Calculated properties

Within PBE+U, Y3VO6 (Cmc21) is found to have a cell volume per atom of 14 Å³ per atom.
Ge2BiTaO6 (Amm2) was studied in DFT (PBEsol), where its cell volume per atom equals 15 Å³ per atom.
Within PET-OMat-S (machine-learned potential), Ge2HfN4 (Pm) is found to have a cell volume per atom of 14 Å³ per atom.
AgFeC2O6 (R-3) was studied in PET-OMat-S (machine-learned potential) (remark: not the ground state), where its cell volume per atom equals 11 Å³ per atom.
Within PBE+D3(BJ), BiSbTe3 (Cm) (Cm ordering, 56% unlike pairs) is found to have a cell volume per atom of 33 Å³ per atom.
Within TPSS, PbCdSe2 (R-3m) is found to have a cell volume per atom of 26 Å³ per atom.
Within DFT (PBE), ordered InSb0.25As0.75 (P3m1) is found to have a cell volume per atom of 32 Å³ per atom.
Experimentally, NiFe (P4/mmm) at ambient pressure has a volume of 11.49 Å³/atom (diffraction). Within LAK, NiFe (Pm-3m) (at a pressure of 5 GPa) is found to have a cell volume per atom of 12 Å³ per atom.
Co2Ni3Si10 (I4/mmm) (-1.5% (001) biaxial strain) was studied in DFT (r2SCAN), where its cell volume per atom equals 13 Å³ per atom.
Within PW91, ordered Cd0.5Hg0.5Te (P3m1) is found to have a cell volume per atom of 36 Å³ per atom.
GeWS2Te2 (P3m1) was studied in DFT (LDA), where its cell volume per atom equals 21 Å³ per atom.
Within MACE-MPA-0 (machine-learned potential), ordered Ge0.125Si0.875 (P-43m) (-1% [111] uniaxial strain) is found to have a cell volume per atom of 21 Å³ per atom.
ordered Sn0.375Ge0.625 (Cm) was studied in DFT (PBE), where its cell volume per atom equals 28 Å³ per atom.
As measured, LaRh3B2 (P6/mmm) has a volume of 13.63 Å³/atom (diffraction). Within MACE-MPA-0 (machine-learned potential), LaRh3B2 (P6/mmm) is found to have a cell volume per atom of 14 Å³ per atom.
In the lab, HgO (Pnma) shows a volume of 16.07 Å³/atom (diffraction). Within PBE+D3(BJ), montroydite (mercuric oxide) (remark: doubtful) is found to have a cell volume per atom of 17 Å³ per atom.
When unstrained Se (P3121) is measured, the volume is 27.26 Å³/atom (diffraction). selenium (Se) (P3121) (+1.5% (0001) biaxial strain) was studied in r2SCAN+rVV10, where its cell volume per atom equals 28 Å³ per atom.
RbCdSb (P4/nmm) (+1.2% (001) biaxial strain) was studied in rSCAN, where its cell volume per atom equals 35 Å³ per atom.
Ge5Si (P3m1) (at a pressure of 0.5 GPa) was studied in GFN1-xTB (tight binding), where its cell volume per atom equals 24 Å³ per atom.
AgCrSeTe (R3m) (-3% (0001) biaxial strain) was studied in MACE-MPA-0 (machine-learned potential), where its cell volume per atom equals 28 Å³ per atom.
Within DFT (PBE), scandium tantalate (ScTaO4) (I-4m2) is found to have a cell volume per atom of 13 Å³ per atom.
Ga6N5P (Cm) (+2% (001) biaxial strain) was studied in PET-MAD-S 1.6 (machine-learned potential), where its cell volume per atom equals 13 Å³ per atom.
Within DFT (PBEsol), GdYTe2 (P-6m2) (+2.4% (11-20) biaxial strain) is found to have a cell volume per atom of 30 Å³ per atom.
Within CHGNet 0.3.0 (machine-learned potential), Cd2InSbO2 (I4/mmm) (at a pressure of 7.5 GPa) is found to have a cell volume per atom of 18 Å³ per atom.
In the lab, ZrC (Fm-3m) shows a volume of 12.98 Å³/atom (298 K, diffraction). B1 zirconium carbide was studied in DFT (PBEsol), where its cell volume per atom equals 13 Å³ per atom.
Experiment gives Ti2O3 (R-3c) a volume of 10.53 Å³/atom (diffraction). Within SevenNet-0 (machine-learned potential), corundum-type titanium(III) oxide is found to have a cell volume per atom of 11 Å³ per atom.
Within PET-MAD-S 1.6 (machine-learned potential), ordered Al0.75Ga0.25P (Cm) is found to have a cell volume per atom of 21 Å³ per atom.
CSi7 (Pm) was studied in DFT (PBE), where its cell volume per atom equals 17 Å³ per atom.
PbSi4CGe4 (R3m) was studied in rev-vdW-DF2, where its cell volume per atom equals 21 Å³ per atom.
Hf2Zr2SnSe10 (R-3m) was studied in DFT (PBEsol), where its cell volume per atom equals 23 Å³ per atom.
Experiment gives TiRu (Pm-3m) a volume of 14.42 Å³/atom (diffraction). B2 TiRu was studied in DFT (PBEsol), where its cell volume per atom equals 14 Å³ per atom.
Within SevenNet-l3i5 (machine-learned potential), SnSiGe (Cm) is found to have a cell volume per atom of 26 Å³ per atom.
Within MACE-MPA-0 (machine-learned potential), AlSi2O6 (C222) (-1% (001) biaxial strain) is found to have a cell volume per atom of 15 Å³ per atom.